Calculations on SnSi₅C₆ (space group No. 8) with SevenNet-l3i5 (machine-learned potential) yield a bulk modulus B of 200 GPa.
Calculations on CaTiO3 (space group R3m) with GW (G0W0@PBE) yield a calculated bandgap of 4.02 eV. Measurements on CaTiO3 (orthorhombic, Pnma) find a band gap of 3.6 eV.
With PET-OMat-S (machine-learned potential), we obtain for Co₂SiWO₇ (space group No. 8) an atomic volume of 12.7 A^3/atom.
Calculations on Li₃SrAlTe₄ (space group No. 215) with GGA-PBE yield an elastic modulus C44 of 8.19 GPa, a Poisson's ratio (Voigt–Reuss–Hill average) of 0.358, a longitudinal acoustic velocity (polycrystalline average) of 3.388 km s⁻¹, a speed of sound (shear waves, polycrystal) of 1.595 km s⁻¹ and a ΘD (elastic) of 168.6 K.
With PBE+D3(BJ), we obtain for ordered WS₁.₅Se₀.₅ (space group No. 164) an atomic volume of 18.0 A^3/atom.
Calculations on ordered As₂S₁.₅Te₁.₅ (space group No. 10) with PBE+D3(BJ) yield an atomic volume of 23.4 A^3/atom.
With PET-MAD-S 1.6+D3(BJ) (machine-learned potential), we obtain for NaBiO₂ (space group No. 99) (at 7.5 GPa) an atomic volume of 13.1 A^3/atom. As measured, NaBiO2 (C2/c) at ambient pressure has a volume of 15.60 Å³/atom (diffraction).
Calculations on RhCu₂Al₂ (space group No. 160) (on the lattice of NiCu2Al2) with GGA-PBEsol yield a N(E) within ~0.2 eV of EF of 0.435 states/eV per atom.